Computed values

* Hg3SnSeTe3 [#123]: r2SCAN density of states within about 0.2 eV of the Fermi energy 0.386 states/eV per atom
* CaSnO3 [Cmcm], +2% uniaxial strain along [100]: r²SCAN+D3(BJ)-ATM (remark: without LO-TO splitting) highest optical phonon frequency at Γ 699 cm^-1
* Ni6Au3ZnCu2 [#12]: mBEEF net magnetization 0.35 μB/atom
* CuIn2AsSe2 [#119]: r2SCAN (remark: without LO-TO splitting) highest optical phonon frequency at Γ 221 cm^-1
* HgSbOSe [C2]: LDA formation energy -0.72 eV per atom
* Al5P2As2Sb [#44]: PET-OMAD-S (machine-learned potential) incompressibility 68 GPa
* CaYPdAg [#216]: MACE-MPA-0 (machine-learned potential) incompressibility 56 GPa
* LaPdHgGa2 [#22]: r2SCAN unit-cell edge length a 6.307 Å, cell parameter along the b axis 6.342 Å, cell length c 10.48 Å, calculated density 9.271 g/cc, mean distance to the closest neighbouring atom 2.720 Å, mean interatomic distance between mercury and its 4 nearest neighbouring atoms 2.629 Å
* CoPtSe4 [#10], +1.5% uniaxial strain parallel to [010]: r²SCAN+rVV10 cell volume per atom 19.2 Å^3/atom
* Pb4Cd2S3Se3 [#12], +0.75% uniaxial strain parallel to [010]: r2SCAN lowest zone-center optical phonon frequency (negative if imaginary) -38.94 cm^-1
* dreyerite (bismuth vanadate), ε_biax = -1.6% in the (001) plane: PBEsol static dielectric constant 32.6 [experiment: unstrained BiVO4 (monoclinic scheelite): static permittivity 68 (ceramic, at microwave frequency)]
* AgSbSe [#12]: SG4 density of states within about 0.2 eV of the Fermi energy 0.252 states/eV per atom
* Ti5Ni3 [#123]: HSE06 formation energy -0.27 eV per atom
* Sn3Si4C3 [#160]: HSE06 formation energy 0.65 eV per atom
* MgIn2Se4 (magnesium indium selenide) [#82]: vdW-DF3-opt2 formation energy -0.73 eV per atom
* Ti2Pt2GeSi [#160], -1.5% uniaxial strain parallel to [0001]: PBEsol on HSE06 bands with spin–orbit coupling isotropic average of the electron mobility at room temperature 103.4 cm² V⁻¹ s⁻¹, longitudinal electron mobility (parallel to stress, 300 K) 102.1 cm² V⁻¹ s⁻¹, average electron mobility perpendicular to the stress at room temperature 104.1 cm² V⁻¹ s⁻¹, directionally averaged hole mobility at room temperature 106.8 cm² V⁻¹ s⁻¹, hole mobility along the stress direction at room temperature 185.6 cm² V⁻¹ s⁻¹, average hole mobility perpendicular to the stress at room temperature 67.45 cm² V⁻¹ s⁻¹
* TiRuCoGa [#216]: HSE06 (remark: doubtful) theoretical min. direct gap 0.461 eV
* HgInSe [#187], in the unit cell of HgAlSe: r2SCAN density of states within about 0.2 eV of the Fermi energy 0.099 states/eV per atom
* Sr2ScRuO6 [Fm-3m]: HSE06 (remark: not the ground state) theoretical band gap Eg 1.85 eV
* chalcopyrite magnesium germanium arsenide: LDA theoretical band gap Eg 0.62 eV
* Cd4SnGeO8 [#12], ε_biax = +1% in the (010) plane: r²SCAN+D3(BJ) ΔE vs. the undeformed cell 1.687 meV atom⁻¹, average in-plane stress (tensile positive) 2.059 GPa
* Na2GeN2 [#139], ε_biax = -0.75% in the (100) plane: CHGNet 0.3.0 (machine-learned potential) lowest zone-center optical phonon frequency (negative if imaginary) -181.0 cm^-1
* Sn2PbSi5 [Cmm2]: LDA density of states within about 0.2 eV of the Fermi energy 0.082 states/eV per atom
* Pd5GeSi4 [#123], in the unit cell of Ru5GeSi4: HSE06 theoretical band gap Eg 0.00 eV
* Ni5Cu [#123]: PBEsol formation energy 0.02 eV per atom
* Mg2Sn3S3Se2 [R-3m]: PBEsol lowest zone-center optical phonon frequency (negative if imaginary) 43.11 cm^-1
* SnGe7 [#121]: PBEsol cell volume per atom 24.2 Å^3/atom
* Ti4N4At3Br [#42]: vdW-DF2 formation energy -1.30 eV per atom
* TaVSi2As2 [P4mm]: PBEsol cell volume per atom 14.9 Å^3/atom
* beta-silicon nitride, -1% uniaxial strain parallel to [0001]: PBEsol cell volume per atom 10.4 Å^3/atom [experiment: unstrained Si3N4 (P63/m): volume 10.39 Å³/atom (200 K, diffraction)]
* HfMoNi6 [#187]: PET-OMat-S (machine-learned potential) (remark: without LO-TO splitting) highest optical phonon frequency at Γ 258 cm^-1
* CaGaAlSe4 [#63]: TM formation energy -1.05 eV per atom